When YBiS3 (space group Pnma) is calculated with HSE06 hybrid DFT, the theoretical band gap is 2.35 eV.

We ran r2SCAN+rVV10 on AlOCl (space group Pmmn) and found that its theoretical excess of a free layer's least direct gap over its band gap is 0.29 eV, its depth of a free layer's highest filled level below the vacuum's is 8.23 eV, its step in the vacuum level across a free layer is 0.00 eV, its theoretical excess of a free layer's band gap over the crystal's is 0.20 eV and its net moment of a free layer is 0 μB per nm².

When the (001) surface of Bi3O2Cl2F3 (space group P-1) is calculated with r2SCAN+rVV10, the surface energy is 0.28 J/m2.

We ran PBEsol+DMFT at 600 K on MnCr2O6 (space group P42/mnm) (double counting: following, kelvin: 600) and found that its magnetic ions' share of the states at the poorer edge of the gap by DMFT, taken as 0 if there is no gap or a wide band sets it is 0.0 %.

When Ti3Cr3SiP2 (space group P-62m) is calculated with r2SCAN meta-GGA, the density is 5.25 g/cm³, the energy above competing phases is -1 meV/atom, the cohesive energy is 4.81 eV/atom and the states at Fermi level is 0.45 per eV per atom.

When AlMoO3 (space group R-3) is calculated with r2SCAN meta-GGA, the largest atomic moment is 0.97 μB, the magnetisation is 0.00 T and the lead of parallel spins over the best other order is -61 meV per magnetic atom.

We ran r2SCANh on CdTlCl3 (space group Pnma) and found that its theoretical band gap is 4.16 eV.

We ran r2SCAN+U on FeCsF4 (space group I-42m) (remark: the magnetic order is undecided) and found that its magnetic moment is 0.83 μB/atom.

We ran r2SCAN+U on Nb6MnK2Cl18 (space group R-3) and found that its density is 3.54 g/cm³ and its energy above competing phases is -3 meV/atom.

When ThLa2BaSe6 (space group Pmc2_1) is calculated with r2SCAN+rVV10 (remark: the crystal is unstable), the energy to give off solid Se is 2.40 eV per Se atom.

Measurements on Fe2CuO4 (spinel) find a density of 5.35 g/cm³ (X-ray density). When Fe2CuO4 (space group P2_1/m) is calculated with r2SCAN+rVV10, the density is 5.39 g/cm³, the energy above competing phases is 61 meV/atom and the cohesive energy is 5.03 eV/atom.

When SCl5PO (space group C2/m) is calculated with r2SCAN+D4, the magnetic moment is 0.00 μB/atom.

When Sn3Cs4I2Br10 (space group C2/m) is calculated with r2SCAN+rVV10, the formation energy is -1.33 eV/atom.

When CaLiSb (space group Pnma) is calculated with r2SCAN meta-GGA, the formation energy is -1.11 eV/atom.

Measurements on LiF (Fm-3m) find an exciton binding of 1.6 eV (an estimate from experimental data aided by calculation). When LiF (space group Fm-3m) is calculated with the Bethe-Salpeter equation (on r2SCAN's bands), the binding energy of the lowest singlet exciton by the Bethe-Salpeter equation is 2.342 eV, the height of the first bright exciton above the lowest singlet is 0.000 meV, the separation of the lowest singlet from the first that isn't dark is 0.000 meV, the total oscillator strength of the first bright exciton is 28.92 per nm³, the best-polarised oscillator strength of the first bright exciton is 28.9 per nm³ and the height of the lowest singlet exciton above the lowest triplet is 393.9 meV.

We ran r2SCAN meta-GGA on Lu2ZrO8Se (space group I-42m) and found that its formation energy is -2.77 eV/atom.

When Ag15Pd3Mn2 (space group R-3m) is calculated with r2SCAN meta-GGA, the volume is 16.7 Å³/atom.

We ran r2SCAN meta-GGA on CdCaC (space group F-43m) and found that its density is 5.17 g/cm³, its cohesive energy is 3.25 eV/atom and its states at Fermi level is 0.003 per eV per atom.

When Co2Ta (α, MgZn2 type, P63/mmc) is measured, the density is 12.73 g/cm³ (X-ray density, X-ray diffraction). We ran r2SCAN meta-GGA on Co2Ta (space group I4/mmm) and found that its density is 12.42 g/cm³, its cohesive energy is 5.92 eV/atom and its states at Fermi level is 0.588 per eV per atom.

We ran r2SCAN+rVV10 on CrOF2 (space group Cc) (remark: the magnetic order is undecided) and found that its largest atomic moment is 1.73 μB, its magnetisation is 0.00 T and its lead of parallel spins over the best other order is -1 meV per magnetic atom.

We ran r2SCAN meta-GGA on Cu4NaAs2 (space group R-3m) and found that its magnetic moment is 0.00 μB/atom.

We ran DFT (PBE) on RhNiAs (space group P4/nmm) and found that its bulk modulus is 190 GPa.

We ran r2SCAN meta-GGA on Sc5Cl8 (space group C2/m) and found that its largest atomic moment is 0.35 μB, its magnetisation is 0.00 T, its size of the spin polarisation at Fermi level is 0.0 % and its lead of parallel spins over the best other order is -4 meV per magnetic atom.

When BaP2 (space group P2_1/c) is calculated with HSE06 hybrid DFT, the theoretical band gap is 1.12 eV.